PBE+D4 gives wurtzite gallium(III) arsenide a shear modulus (Hill average) of 42.19 GPa, a Young's modulus (Hill average) of 105.3 GPa, an elastic constant C11 of 132.1 GPa, an elastic constant C12 of 45.82 GPa and an elastic constant C13 of 28.61 GPa. In the lab, GaAs (F-43m) shows a Young's modulus of 119 GPa (single crystal). In the lab, GaAs (phase not stated) shows a shear modulus of 46.6 GPa (isotropic average).
PET-OMat-S (machine-learned potential) gives Ge1 Pd1 Pt1 Si1 in P21/m, No. 11 a shear modulus (Hill average) of 49.00 GPa and a Young's modulus (Hill average) of 131.5 GPa.
SevenNet-0 (machine-learned potential) predicts that Al2 Ga1 In1 Se6 in Cm, No. 8 (remark: doubtful: it relaxed to a cell whose proportions differ from the given one's by over 8%) has a shear modulus (Hill average) of 8.94 GPa, a Young's modulus (Hill average) of 21.86 GPa, a Poisson's ratio (Hill average) of 0.223, a longitudinal speed of sound in a polycrystal of 2.413 km/s, a transverse speed of sound in a polycrystal of 1.442 km/s and an elastic Debye temperature of 157.4 K.
SevenNet-l3i5 (machine-learned potential) predicts that parascandolaite (potassium magnesium trifluoride) has a shear modulus (Hill average) of 42.95 GPa, a Young's modulus (Hill average) of 106.0 GPa, an elastic constant C11 of 123.5 GPa, an elastic constant C12 of 37.67 GPa, an elastic constant C44 of 42.99 GPa and a Poisson's ratio (Hill average) of 0.234. When it is measured, the shear modulus is 48.86 GPa (cubic perovskite, 298 K, Hill average of single-crystal elastic constants, ultrasonic pulse), the C11 is 138.5 GPa (298 K, ultrasonic pulse superposition), the C12 is 44.1 GPa (298 K, ultrasonic pulse superposition), the C44 is 50 GPa (298 K, ultrasonic pulse superposition) and the Poisson's ratio is 0.233 (cubic perovskite, 293 K, Hill average of single-crystal elastic constants, ultrasonic pulse).
rigid-ion Morse (force field) predicts that Ge1 O6 Ti2 in C222, No. 21 has a shear modulus (Hill average) of 18.57 GPa, a Young's modulus (Hill average) of 52.39 GPa, a Poisson's ratio (Hill average) of 0.411, a longitudinal speed of sound in a polycrystal of 6.813 km/s, a transverse speed of sound in a polycrystal of 2.652 km/s and an elastic Debye temperature of 338.6 K.
PET-OMat-S (machine-learned potential) gives In2Ga3As3P2 in R3m a shear modulus (Hill average) of 34.48 GPa, a Young's modulus (Hill average) of 86.50 GPa, an elastic constant C11 of 110.1 GPa, an elastic constant C12 of 36.19 GPa, an elastic constant C13 of 28.30 GPa and an elastic constant C33 of 122.2 GPa.
GGA-PBEsol predicts that 2H-aluminium phosphide has a shear modulus (Hill average) of 44.32 GPa, a Young's modulus (Hill average) of 113.6 GPa, an elastic constant C11 of 152.2 GPa, an elastic constant C12 of 60.96 GPa and an elastic constant C13 of 45.75 GPa.
SevenNet-0 (machine-learned potential) gives FeZnTe2 in R3m (remark: not the ground state) a shear modulus (Hill average) of 13.00 GPa, a Young's modulus (Hill average) of 35.58 GPa, an elastic constant C11 of 66.64 GPa, an elastic constant C12 of 38.55 GPa, an elastic constant C13 of 32.01 GPa and an elastic constant C33 of 66.80 GPa.
DFT-LDA predicts that cubic diamond (carbon) has a shear modulus (Hill average) of 550.6 GPa, a Young's modulus (Hill average) of 1183 GPa, an elastic constant C11 of 1109 GPa, an elastic constant C12 of 140.7 GPa and an elastic constant C44 of 600.1 GPa. In experiments on it, the shear modulus is 532.6 GPa (diamond, single crystal, GHz-ultrasonic interferometry), the Young's modulus is 1143 GPa (diamond, polycrystal, 300 K, CVD diamond), the C11 is 1076 GPa (diamond, single crystal, 298 K, adiabatic), the C12 is 125 GPa (diamond, single crystal, 298 K, adiabatic) and the C44 is 577.4 GPa (cubic, 298 K).
GFN1-xTB (tight binding) predicts that ordered AlP0.2As0.8 in R3m, No. 160 has a shear modulus (Hill average) of 29.50 GPa, a Young's modulus (Hill average) of 77.31 GPa, an elastic constant C11 of 115.0 GPa, an elastic constant C12 of 48.62 GPa, an elastic constant C13 of 40.47 GPa and an elastic constant C33 of 122.7 GPa.
PET-OMat-S (machine-learned potential) predicts that NaCl-type zirconium monoboride (same cell size and shape as ZrC) has a shear modulus (Hill average) of 75.06 GPa, a Young's modulus (Hill average) of 203.3 GPa, an elastic constant C11 of 504.1 GPa, an elastic constant C12 of 96.36 GPa, an elastic constant C44 of 32.56 GPa and a Poisson's ratio (Hill average) of 0.354.
PET-OMat-S (machine-learned potential) gives Y2ScInN4 in R3m a shear modulus (Hill average) of 93.96 GPa, a Young's modulus (Hill average) of 236.1 GPa, an elastic constant C11 of 310.8 GPa, an elastic constant C12 of 99.33 GPa, an elastic constant C13 of 81.54 GPa and an elastic constant C33 of 308.6 GPa.
rev-vdW-DF2 predicts that BSb (boron antimonide) in P-6m2, No. 187 has a shear modulus (Hill average) of 28.86 GPa, a Young's modulus (Hill average) of 72.07 GPa, an elastic constant C11 of 246.3 GPa, an elastic constant C12 of 87.40 GPa, an elastic constant C13 of 0.89 GPa and an elastic constant C33 of 20.91 GPa.
PET-MAD-S 1.6 (machine-learned potential) predicts that CuSe (copper monoselenide) in F-43m, No. 216 (same cell size and shape as CuS) has a shear modulus (Hill average) of 4.47 GPa, a Young's modulus (Hill average) of 13.28 GPa, an elastic constant C11 of 170.0 GPa, an elastic constant C12 of 165.2 GPa, an elastic constant C44 of 6.76 GPa and a Poisson's ratio (Hill average) of 0.487.
MACE-MPA-0 (machine-learned potential) predicts that In3As2Sb in P3m1 has a shear modulus (Hill average) of 18.04 GPa, a Young's modulus (Hill average) of 47.89 GPa, an elastic constant C11 of 76.41 GPa, an elastic constant C12 of 34.01 GPa, an elastic constant C13 of 28.75 GPa and an elastic constant C33 of 79.90 GPa.
MACE-MPA-0 (machine-learned potential) gives ordered Cd0.25Zn0.75O in R3m, No. 160 a shear modulus (Hill average) of 32.21 GPa, a Young's modulus (Hill average) of 88.24 GPa, an elastic constant C11 of 165.9 GPa, an elastic constant C12 of 83.52 GPa, an elastic constant C13 of 79.63 GPa and an elastic constant C33 of 200.9 GPa.